Calculated properties

We ran HSE06 on trigonal Cd5Se4S (P3m1) and found that its calculated smallest direct gap is 1.54 eV. We ran r2SCAN on orthorhombic ZnTi2B2 (Cmmm) and found that its B0 is 177 GPa. We ran r2SCAN on Sr4PdO6 (R-3c) and found that its formation energy per atom is -2.45 eV/atom. We ran r2SCAN+rVV10 on tetragonal TcMg (P4/nmm) and found that its formation energy per atom is -0.01 eV/atom. When half-Heusler BiNiNd is calculated with r2SCAN+rVV10, the mass per unit volume is 9.66 g cm⁻³ and the decomposition energy (negative if stable) is 64 meV per atom. When tetragonal La4Ge2Bi (I-42d) is calculated with r2SCAN (remark: the magnetic order is undecided), the largest site-resolved magnetic moment is 0.07 μB, the Js is 0.04 T, the abs((N_↑ − N_↓)/(N_↑ + N_↓)) at EF is 33 % and the E(lowest non-FM order) − E(FM) is 2 meV per magnetic atom. When chalcopyrite MgGeAs2 is calculated with perturbation theory (r2SCAN), the ion-clamped dielectric constant passed to AMSET is 9.9. In experiments on Zn4Si2O7(OH)2·H2O (Imm2), the volume is 11.53 Å³/atom (diffraction). When hemimorphite (Zn4Si2O7(OH)2·H2O) is calculated with r2SCAN, the V/N is 11.5 A^3/atom. When the (011) surface of orthorhombic Sc2SeS2 (Immm) (sites: 1) is calculated with the study of adsorption in the RPA (on RPBE's orbitals and r2SCAN's structures), the H2O adsorption energy (RPA) is -0.91 eV. When orthorhombic AlTl2Ca7O2 (Amm2) is calculated with vdW-DF-cx, the mass per unit volume is 4.58 g cm⁻³, the decomposition energy (negative if stable) is 15 meV per atom and the total density of states (TDOS) at EF is 0.34 per eV per atom. We ran r2SCAN+rVV10 on tetragonal Mo5Ta6Ti (P4/mmm) and found that its G-modulus is 52 GPa and its modulus of elasticity in tension is 144 GPa. We ran r2SCAN on orthorhombic SnAl3La2 (Pmm2) and found that its V/N is 26.3 A^3/atom. We ran r2SCAN on hexagonal InNiCe (P-62m) and found that its V/N is 21.1 A^3/atom. We ran Boltzmann equation in r2SCAN, with Ge's mass set to 28.1 on trigonal GaGeO3 (P-31m) (temperature: 300, mass of: Ge, mass: 28.1) and found that its directionally averaged κL at room temperature from the r2SCAN phonon BTE with one element's mass altered is 27.38 W/(m K), its largest principal value of the r2SCAN BTE lattice thermal conductivity tensor at room temperature with the mass of one element artificially altered is 30.06 W/(m K), its minimum over directions of the lattice thermal conductivity κl at room temperature from r2SCAN Boltzmann transport with mass substitution on one element is 22.02 W/(m K), its lattice thermal conductivity anisotropy κ_max/κ_min at room temperature with one element's mass changed (BTE, r2SCAN) is 1.37, its orientationally averaged lattice thermal conductivity κl at room temperature with monoisotopic elements and mass substitution on one species (Peierls–Boltzmann equation, r2SCAN) is 27.70 W/(m K) and its mean relative phonon linewidth at room temperature (BTE, r2SCAN, one element's mass changed) is 1.14 %. We ran r2SCAN+rVV10 on tetragonal MgCu2GeTe4 (I-4) and found that its net magnetization is 0.00 μB/atom. When ZnS0.2Se0.8 (P63mc) is measured, the band gap is 2.84 eV (nanostructure, UV-vis absorption edge). When tetragonal Zn5Se4S (I-4) is calculated with HSE06, the calculated band gap Eg is 2.50 eV. When BaCu3O4 (Pm-3n) is calculated with r2SCAN+U, the formation energy per atom is -1.10 eV/atom. We ran derived from Berry phases for the Born charges (r2SCAN) on breathing pyrochlore Cr4InLiS8 and found that its average In BEC is 3.04 e. We ran r2SCAN+U on the (011) surface of Ca2NiWO6 (P21/c) and found that its surface energy σ is 1.28 J/m². When cubic Zn3CdSe4 (P-43m) is calculated with HSE06, on the structure from HSEsol, of the electrons alone, at long wavelengths, the index of refraction calculated with HSE06 is 2.463 and the HSE06-calculated refractive-index anisotropy Δn is 0.000. When tetragonal VHfSi (P4/nmm) is calculated with r2SCAN, the V/N is 15.8 A^3/atom. When wurtzite-derived orthorhombic SnZnN2 (Pna21) (temperature: 300) is calculated with Boltzmann equation in PET-MAD, on a structure that the potential relaxed and DFT didn't, the isotropic average of the lattice thermal conductivity κl at room temperature from MLP-based BTE calculations is 48.05 W/(m K), the MLIP-BTE lattice thermal conductivity κL in the best-conducting direction at room temperature is 51.43 W/(m K), the phonon thermal conductivity κph in the direction where it is lowest, from the Boltzmann equation with an ML potential at room temperature is 44.05 W/(m K), the lattice thermal conductivity anisotropy ratio κ_max/κ_min at room temperature (BTE, machine-learned potential) is 1.17, the Tr(κL)/3 of the isotope-pure crystal at room temperature from the phonon Boltzmann equation with an ML interatomic potential is 55.48 W/(m K) and the mean relative phonon linewidth at room temperature (BTE, machine-learning potential) is 0.45 %. When RhCu4 (R-3m) is calculated with r2SCAN, the formation energy per atom is 0.03 eV/atom. We ran r2SCAN on tetragonal AuHf2Sb3 (P-4m2) and found that its B0 is 107 GPa. When monoclinic Cu2Pd5La5 (C2/m) is calculated with r2SCAN, the mass per unit volume is 7.97 g cm⁻³, the decomposition energy (negative if stable) is 41 meV per atom, the cohesive energy Ec is 4.67 eV/atom and the total density of states (TDOS) at EF is 0.61 per eV per atom. When orthorhombic ZnCdMg2S4 (Pmn21) is calculated with HSE06, the net magnetization is 0.00 μB/atom. We ran HSE06, with r2SCAN's spin-orbit correction on monoclinic SnRhS (P21/c) and found that its calculated photodiode band gap is 0.56 eV. When GdCuSi2 (Cmcm) is calculated with r2SCAN, the mass per unit volume is 6.74 g cm⁻³, the decomposition energy (negative if stable) is 38 meV per atom, the cohesive energy Ec is 4.92 eV/atom and the total density of states (TDOS) at EF is 0.21 per eV per atom. We ran the Boltzmann equation for a metal (r2SCAN, scaled by Ziman's formula, with PBEsol's spin-orbit correction) on orthorhombic HfY3As4 (Cmmm) and found that its electrical resistivity due to phonon scattering at 77 K in the Ziman approximation, using r2SCAN with any correction for spin-orbit interaction is 3.06 μΩ-cm. We ran r2SCAN, with independent particles on rhombohedral NbSb6O12 (R-3) and found that its film k at 365 nm is 0.22 and its film refractive index at 365 nm is 2.73. We ran Boltzmann equation in r2SCAN+rVV10 on rhombohedral Cd4HgSe5 (R3m) and found that its r2SCAN BTE coherent share of κ_lat at room temperature is 8.56 %, its κL,max/κL,min at room temperature (r2SCAN, BTE) is 1.82, its κ_lat along the lowest-conductivity axis (T = 300 K, BTE, r²SCAN) is 0.84 W/(m K), its average relative linewidth ⟨Γ/ω⟩ at room temperature from the r2SCAN phonon Boltzmann equation is 4.77 % and its average lattice thermal conductivity at room temperature from the Boltzmann transport equation with r2SCAN is 1.30 W/(m K). When tetragonal HfMnSr2O6 (I4/m) is calculated with r2SCAN (remark: without LO-TO splitting), the highest phonon wavenumber at q = 0 (without LO–TO splitting) is 828 cm⁻¹.